WSTe (space group R3m) (R3m chemical order, 40% hetero-pairs) was studied in PBE+D3(BJ), where its volume per atom equals 21 Å^3/atom. HfTiPb2O6 (space group P4/mmm) was studied in r2SCAN (remark: doubtful), where its conduction-band effective mass equals 0.80 mₑ. Within PW91, barium calcium tungstate (Ba2CaWO6) (space group I4/m) is found to have a volume per atom of 15 Å^3/atom. In experiments on it, the volume is 14.81 Å³/atom (diffraction). Within WC, NbHf3O8 (space group Cmmm) (remark: doubtful) is found to have an electronic density of states near the Fermi level (within about 0.4 eV) of 0.336 states/eV per atom.